- ZnCdGeSe4 (#82), -3% biaxial strain in the (001) plane: TASK (remark: doubtful) hole mass (harmonic mean over directions) 0.777 m_e
- ULi2O4 (#139): sX-LDA computed smallest direct gap 3.984 eV
- Sc3VN4 (P2/c): HSE06 largest spin moment on one atom 1.675 μB
- Hf4WC2N3 (I4mm): PBEsol density of states within about 0.2 eV of the Fermi level 0.340 states/eV per atom
- C4Cl3CoO4Ge (R3): TASK mean electron effective mass 3.69 electron masses
- Pd6Fe2V (#69), -3% uniaxial strain along [001]: r2SCAN (remark: doubtful) density of states within about 0.2 eV of the Fermi level 0.674 states/eV per atom, spin polarisation near the Fermi level -52.05 %, largest spin moment on one atom 3.343 μB, energy relative to the unstrained cell 4.476 meV/atom, uniaxial stress, positive in tension -2.972 GPa
- ordered SrPtSi0.5Ge2.5 (#38): MACE-MPA-0 (machine-learned potential) bulk modulus 74 GPa
- Rh3Ti (#221), +3.6% biaxial strain in the (110) plane: HSE06 (remark: doubtful: the k-mesh, or the interpolation on it, may be too coarse) density of states within about 0.2 eV of the Fermi level 0.592 states/eV per atom
- Al2NiPt2Ru3 (#123), +1.8% shear strain between [001] and [110]: LAK density of states within about 0.2 eV of the Fermi level 0.929 states/eV per atom
- B1 CrC: r2SCAN density of states within about 0.2 eV of the Fermi level 0.469 states/eV per atom, mean Fermi velocity 2.620 10⁵ m/s, spin polarisation near the Fermi level 74.72 %, largest spin moment on one atom 2.196 μB
- ScSi2 (#225): PBEsol computed band gap 0.00 eV
- wolframite-type GaTaO4 (P2/c): HSE06 computed band gap 5.20 eV [experiment: band gap = 4.61 eV (powder, diffuse reflectance)]
- Ag4MnNiGe2S8 (Amm2): PBEsol net magnetic moment 0.35 μB per atom
- ordered K0.25Li0.75TaO3 (#204): SevenNet-l3i5 (machine-learned potential) formation energy -2.67 eV per atom
- BaMn2Ge2 (I4/mmm), -2% biaxial strain in the (001) plane: PBEsol+DMFT largest lasting moment of a d shell in the paramagnet 2.411 μB, largest instantaneous moment of a d shell 2.920 μB
- alpha-LiIO3, -1% uniaxial strain along [0001]: PBEsol lattice constant a 5.410 Å, lattice constant c 5.012 Å, density 4.754 g/cm³, mean distance to the nearest neighbour 1.881 Å, shortest distance from I to its first shell of neighbours 1.834 Å, longest distance from I to its first shell of neighbours 1.834 Å [experiment: unstrained LiIO3 (E2_3, P63): a = 5.48, c = 5.17 Å; unstrained LiIO3 (P63): density = 4.487 g/cm³ (298 K)]